Computed values

| compound | space group | case | theory | remark | result | experimental value |
|---|---|---|---|---|---|---|
| SnGeS4 | P2/m, no. 10 | isolated sheet, 2 layers | r2SCAN+D3(BJ) | doubtful: it includes the strain energy of another functional's geometry | cleavage energy 0.29 J/m^2 | - |
| TaAsP | C2/m, no. 12 | (100) surface, 16.1 Å film | r²SCAN | - | work function φ 4.86 eV | - |
| CuPt-ordered GaAlAs2 | - | (11-20) surface, 4.0 Å film | r²SCAN | - | valence band maximum below the vacuum level 5.71 eV | - |
| MgH2 | Imma, no. 74 | neutral hydrogen vacancy (2-fold site), 72-atom cell | mBJ | - | total spin moment per cell 1 Bohr magnetons; largest local spin magnetic moment μ_spin 0.061 Bohr magnetons | - |
| Hf4C3N | Pm-3m, no. 221 | - | PET-OMAD-S (machine-learned potential) | - | compression modulus 240 GPa | - |
| Ti2SiGe | P-6m2, no. 187 | (010) surface, 7.0 Å film | GGA-PBE | - | work function φ 3.05 eV | - |
| SrSiN2 | P21/c, no. 14 | - | HSE06@PBE | - | calculated band-gap energy 4.29 eV | band gap = 4.2 eV (powder, diffuse reflectance) |
| Mg3Cd5Se2Te6 | Cm, no. 8 | arsenic atom occupying a tellurium lattice site (site 6 of 6), 1 in 18 | PET-OMat-S (machine-learned potential) | - | ΔE_sub 1.26 eV | - |
| MoO3 | Pm-3m | V substituting for Mo, 1 in 8 | optB88-vdW | doubtful | DOS within ~0.4 eV of E_F 0.265 states/eV per atom | - |
| PtSnS | P213, no. 198 | nitrogen atom occupying a sulfur lattice site, 1 in 8 | GGA-PBE | doubtful: it includes the strain energy of another functional's geometry | ΔE_sub 3.28 eV | - |
| Al3SbAs2 | P3m1 | (11-20) surface, 8.3 Å film | GGA-PBEsol | - | valence band maximum below the vacuum level 5.14 eV | - |
| KInTe2 | I4/mcm, no. 140 | (101) surface, 8.3 Å film | GGA-PBEsol | - | mean nearest-neighbour distance 2.926 Å; geometric slab thickness excluding atomic radii 6.621 Å; minimum distance between any two atoms 2.629 Å | - |
| Bi2Sb2SeTe5 | - | neutral selenium-on-bismuth antisite (next to 1 Se and 5 Te) in a sheet, 20-atom cell | GGA-PBE | - | work function φ 5.02 eV | - |
| Ga4Al3As7 | Cm, no. 8 | neutral aluminum vacancy (site 1 of 3), 42-atom cell | r²SCAN | doubtful | total spin moment per cell 0.184 Bohr magnetons; largest local spin magnetic moment μ_spin 0.048 Bohr magnetons | - |
| HfZrO4 | P21/m, no. 11 | (010) surface, 7.2 Å film | GGA-PBEsol | - | electron affinity (EA) 2.34 eV | - |
| KRbNiO2 | Cmcm, no. 63 | - | GGA-PBE | doubtful | CBM effective mass 7.09 m0 | - |